{"compound": "Br2O5", "space_group": "P2_1/c", "method": "HSE06", "theoretical Eg [eV]": 3.73}
{"compound": "CaY2Te4", "space_group": "C2/m", "method": "r2SCAN+rVV10", "theoretical Eg [eV]": 1.19}
{"compound": "TiW2O7", "space_group": "C2/c", "method": "HSE06+D3", "theoretical Eg [eV]": 0.00}
{"compound": "Bi2Zn2Mn3In4Te8", "space_group": "C2", "method": "HSE06", "theoretical Eg [eV]": 1.29}
{"compound": "CaSiN2", "space_group": "I-42d", "measured": "CaSiN2 (Pbca): optical gap 4.5 eV (at an unstated temperature, by diffuse reflectance)", "method": "r2SCAN", "theoretical Eg [eV]": 4.50}
{"compound": "MgFeGa", "space_group": "Pnma", "method": "r2SCAN", "theoretical Eg [eV]": 0.00}
{"compound": "SbAs", "space_group": "P2_13", "measured": "SbAs (R3m): band gap 0 eV (metallic, no gap)", "method": "r2SCAN", "theoretical Eg [eV]": 0.90}
{"compound": "Ba5Ti2Tc2O13", "space_group": "Cmcm", "method": "HSE06", "theoretical Eg [eV]": 1.97}
{"compound": "HfVF6", "space_group": "R-3", "method": "HSE06", "theoretical Eg [eV]": 3.97}
{"compound": "CdMnSe2", "space_group": "Pna2_1", "method": "r2SCAN+rVV10", "theoretical Eg [eV]": 1.79}
{"compound": "BaTe", "space_group": "Immm", "method": "r2SCAN+rVV10", "theoretical Eg [eV]": 1.35}
{"compound": "RbHg2Cd2As3", "space_group": "Pmmm", "method": "r2SCAN+rVV10", "theoretical Eg [eV]": 0.00}